DFT results

HSEsol predicts that rhombohedral Ga2InO6Sc [R3] (-0.75% biaxial strain in the (0001) plane) has a calculated min. direct gap of 4.612 eV.
GGA-PBEsol predicts that monoclinic GeO7SiY2 [Cm] (+1% uniaxial strain along [001]) has an electron band mass of 0.47 m_e.
DFT-LDA predicts that ε-Ti2N [P42/mnm] has a mean atomic volume of 12 Å^3/atom. When Ti2N (P42/mnm) is measured, the volume is 12.37 Å³/atom (diffraction).
GGA-PBEsol gives rhombohedral Cu3Ni2 [R-3m] (+3% uniaxial strain along [0001], other dimensions held) a D(E) averaged from about 0.2 eV below to about 0.2 eV above EF of 0.710 states/eV per atom, a spin polarisation in the vicinity of the Fermi level of -12.22 %, an E_strained − E_unstrained of 9.940 meV atom⁻¹ and a stress along the uniaxial loading direction (positive for tension) of 9.281 GPa.
DFT-LDA predicts that monoclinic BFeNiP [Pm] (at 4 GPa) has a mean atomic volume of 9 Å^3/atom.
GGA-PBEsol gives orthorhombic GaNbO6Pb2 [Amm2] a mean atomic volume of 13 Å^3/atom.
TPSS predicts that TiReS2Se2 [Pm] has a calculated energy gap of 0.0 eV.
PBE0 predicts that monoclinic Br4Nb [C2/m] (+1.5% biaxial strain in the (100) plane) has a calculated min. direct gap of 2.498 eV.